compound  space group  case  functional  remark  result  measured
AgIn36Te17Se18  Cm  -  r2SCAN+rVV10  -  crystallographic density D$_x$ 5.66 g/cm^3; signed distance to the hull of all other phases (positive above) 42 meV per atom; E$_{coh}$ per atom 3.13 eV atom⁻¹; electronic density of states at the Fermi level N(E$_F$) 0.10 per eV per atom  -
As$_4$Mn  C2/m  -  r²SCAN  -  bulk modulus K 40 GPa  -
NaCl-type DySe  -  -  r²SCAN  -  atomic volume 23.5 Å^3/atom  -
hydrohalite (NaCl·2H$_2$O)  -  (100) surface plane  r2SCAN+rVV10  about 0.6 eV more on a face of like energy  semilocal EA 1.22 eV; ionization energy (IE) calculated with a semilocal XC functional 6.91 eV  -
GaO$_6$Y$_3$  Cmc2$_1$  -  HSE06  -  computed direct band gap 5.60 eV; computed E$_{gap}$ with SO coupling 5.48 eV; crystallographic density D$_x$ 5.44 g/cm^3; signed distance to the hull of all other phases (positive above) 6 meV per atom  band gap = 5.49 eV (powder, UV-visible absorption)
AgSi$_2$Th$_2$Zn  Pmm2  neutral $\mathrm{V_{Zn}}$ center  r2SCAN+rVV10  -  change in net spin moment caused by a single vacancy 0.00 μB  -
Co$_5$Mn$_4$Zn (110)  P4/mmm  slab: large  learned potential, on a structure that it relaxed and DFT didn't  -  MLIP adsorption energy of S (MLIP-relaxed structure, no DFT relaxation) -2.55 eV  -
perovskite CrLuO$_3$  -  -  r2SCAN+U  -  computed band gap 3.03 eV  -